Computed values

ZnCdMg2Te4 in #121, biaxial ε_∥ = +1%, (001) plane by HSE06 => calculated smallest direct gap 2.387 eV, energy relative to the unstrained cell 0.840 meV/atom, mean in-plane stress, positive in tension 0.432 GPa
Sc2Ca2O5 in #55, 6 GPa by HSE06 => calculated smallest direct gap 5.094 eV
Mg6TiO8 in Fm-3m, -1% uniaxial strain along [001] by HSE06 => calculated smallest direct gap 5.585 eV, hole mass (harmonic mean over directions) 1.917 m_e, energy relative to the unstrained cell 0.669 meV/atom, uniaxial stress, positive in tension -2.180 GPa
C20H12F2N4O4 in #9 by HSE06+D3(BJ) (remark: doubtful: the cells may differ in a second way, such as a distortion that only some of them made, so their differences needn't come from the stated change) => calculated smallest direct gap 2.317 eV, hole mass (harmonic mean over directions) 7.163 m_e
C3H9Br2ISe in C2/c by HSE06 => calculated smallest direct gap 3.551 eV
tetragonal calcium titanate perovskite, uniaxial strain ε = -0.75% along [110] by HSE06 => calculated smallest direct gap 3.882 eV, energy relative to the unstrained cell 0.569 meV/atom, uniaxial stress, positive in tension -2.297 GPa [experiment: unstrained CaTiO3 (orthorhombic perovskite, Pnma): smallest direct gap = 3.5 eV (Gamma-Gamma, approximate)]
gallium(II) sulfide (GaS) in #166, 4 GPa by r²SCANh => calculated smallest direct gap 2.844 eV [experiment: GaS (3-layer polytype, R-3m): band gap = 2.55 eV (film, room-temperature photoluminescence)]
chalcopyrite magnesium germanium arsenide by HSE06 => calculated smallest direct gap 1.492 eV
Mg5CaSe6 in #12, biaxial ε_∥ = +1.6%, (100) plane by HSE06 => calculated smallest direct gap 3.129 eV, hole mass (harmonic mean over directions) 0.388 m_e, energy relative to the unstrained cell 4.336 meV/atom, mean in-plane stress, positive in tension 2.004 GPa
Ca2NiN2 in C2/m, +1% uniaxial strain along [010], other dimensions held by HISS (remark: doubtful) => calculated smallest direct gap 0.899 eV
V2LiNaSe3S in #12, biaxial ε_∥ = +1.5%, (001) plane by HSE06 => calculated smallest direct gap 0.739 eV, energy relative to the unstrained cell 3.653 meV/atom, mean in-plane stress, positive in tension 2.233 GPa
n-decane (C10H22), 0.5 GPa by non-SCC DFTB+LJ (tight binding) => calculated smallest direct gap 14.98 eV
AuLi3I4 in #38 by PBEsol+U => calculated smallest direct gap 1.537 eV
Na2K2PoSe in #129 by DD-RSH-CAM => calculated smallest direct gap 2.630 eV
SnGe11Si2 in #160, 6 GPa by evGW0@r²SCAN (remark: doubtful) => calculated smallest direct gap 0.811 eV
Cs2MgSnTe4 in I-42m by B1WC => calculated smallest direct gap 2.340 eV
SnCaSeO6 in #149 by TASK => calculated smallest direct gap 4.001 eV
Zn5CdSe4Te2 in #157 by HSE06 => calculated smallest direct gap 1.893 eV
Sr2CN2H2 in P-3m1 by HSE06 => calculated smallest direct gap 4.787 eV, hole mass (harmonic mean over directions) 1.275 m_e
C12H14Cl4N4O2Pt in #2, 6 GPa by GLLB-SC => calculated smallest direct gap 3.060 eV
C6H10S2 in #14, biaxial ε_∥ = -1.5%, (001) plane by r²SCAN+rVV10 => calculated smallest direct gap 3.537 eV
Ga7P4As3 in R3m by evGW0@PBEsol => calculated smallest direct gap 1.862 eV
C4H24F12N12Zr2 in #2 by RS-DDH (remark: doubtful: the cell may not be fully relaxed) => calculated smallest direct gap 9.419 eV
ZnHgO2 in #166, biaxial ε_∥ = -0.8%, (10-10) plane by HSE06 (remark: doubtful: a label or description may not fit the structure that was computed) => calculated smallest direct gap 2.555 eV, hole mass (harmonic mean over directions) 1.153 m_e, energy relative to the unstrained cell 1.712 meV/atom, mean in-plane stress, positive in tension -1.880 GPa
LiO2Br in #138, biaxial ε_∥ = -2.4%, (001) plane by DD-RSH-CAM => calculated smallest direct gap 4.890 eV
Ta2O5 in Pmmn, +1% uniaxial strain along [100], other dimensions held by HSE06 => calculated smallest direct gap 4.079 eV [experiment: unstrained Ta2O5 (Amm2): band gap = 4.0 eV (powder, diffuse reflectance)]
half-Heusler NiYSb, biaxial ε_∥ = +1.6%, (001) plane by HSE06 => calculated smallest direct gap 1.405 eV
Hg2Mg2S3Te in #160 by TASK => calculated smallest direct gap 0.647 eV
MgTlSbBr6 in #149, 0.5 GPa by WC => calculated smallest direct gap 2.720 eV
GeSiCSn in #24, uniaxial strain ε = +2% along [010] by PBEsol => calculated smallest direct gap 0.790 eV
SnCdBr6 in #148, constrained to the CdOsBr6 lattice by HSE06 => calculated smallest direct gap 2.070 eV
K4Na2SbBi in #187, uniaxial strain ε = -1.2% along [1-100] by PBE0 => calculated smallest direct gap 1.210 eV